Simulation summary

With MS2, we obtain for AgIn2AsS2 (#119) an average volume per atom of 25.8 Å^3/atom. Calculations on Cu2MnGa (#225) with rVV10 yield an average volume per atom of 13.3 Å^3/atom. With DFT-r2SCAN, we obtain for Sn9Si7 (P3m1) (+1.5% biaxial strain in the (0001) plane) an average volume per atom of 28.7 Å^3/atom. Calculations on Ba2AuNiSb2 (#187) with MACE-MPA-0 (machine-learned potential) yield an average volume per atom of 29.9 Å^3/atom. Calculations on Ag2Al2SeS3 (#5) with DFT-HSE06 yield an average volume per atom of 22.1 Å^3/atom. Calculations on Mn5Ni (#38) (uniaxially strained by +1% along [010]) with SevenNet-0 (machine-learned potential) yield an average volume per atom of 11.0 Å^3/atom. In experiments on AgInSe2 (I-42d), the volume is 27.00 Å³/atom (diffraction). Calculations on silver indium selenide (#74) with DFT-r2SCAN yield an average volume per atom of 22.5 Å^3/atom. With DFT-r2SCAN, we obtain for TaVPt8 (#65) an average volume per atom of 15.2 Å^3/atom. Calculations on TaNb3Ni8Cu4 (#42) (external pressure of 5 GPa) with DFT-PBEsol yield an average volume per atom of 12.0 Å^3/atom. With PET-MAD-S 1.6 (machine-learned potential), we obtain for NbMoIr6 (P-6m2) (+2.4% uniaxial strain along [1-100]) an average volume per atom of 14.9 Å^3/atom. Calculations on CoNi3 (#187) (+0.5% equibiaxial strain in (0001)) with N12 yield an average volume per atom of 10.5 Å^3/atom. Calculations on Mg5MnPt6 (#71) with DFT-PBEsol (remark: not the ground state) yield an average volume per atom of 15.1 Å^3/atom. With DFT-PBEsol, we obtain for ZnAl2HfN4 (#6) an average volume per atom of 11.8 Å^3/atom. Calculations on Ti2VPtN (P4/mmm) (-1% biaxial strain in the (110) plane) with DFT-PBEsol yield an average volume per atom of 12.7 Å^3/atom. Calculations on FeSi-type ruthenium monosilicide (+1.5% equibiaxial strain in (111)) with DFT-PBEsol yield an average volume per atom of 13.2 Å^3/atom. Calculations on HfAl2F8 (#12) with SevenNet-0 (machine-learned potential) yield an average volume per atom of 13.8 Å^3/atom. With DFT-HSE06, we obtain for Al3Mo2Cu (P4/mmm) (-2% biaxial strain in the (001) plane) an average volume per atom of 14.5 Å^3/atom. Measurements on NbTe4 (P4/mcc) find a volume of 27.67 Å³/atom (diffraction). Calculations on niobium tetratelluride (#124) with DFT-PBEsol yield an average volume per atom of 28.7 Å^3/atom. Calculations on Sc6O (P-31m) (-1.2% biaxial strain in the (0001) plane) with DFT-r2SCAN yield an average volume per atom of 20.7 Å^3/atom. With PET-OMAD-S (machine-learned potential), we obtain for MgZnGaAl2 (#107) an average volume per atom of 18.0 Å^3/atom. When NiAl (Pm-3m) is measured, the volume is 11.96 Å³/atom (diffraction). Calculations on nickel monoaluminide (#198) with EAM (force field) yield an average volume per atom of 14.3 Å^3/atom. With DFT-r2SCAN, we obtain for RhIn2 (Fm-3m) an average volume per atom of 21.1 Å^3/atom. Calculations on 9R-BaGeO3 (R-3m) with DFT-HSE06 yield an average volume per atom of 13.0 Å^3/atom. Calculations on CsRb2MnO4 (#121) with MACE-MPA-0 (machine-learned potential) yield an average volume per atom of 22.1 Å^3/atom.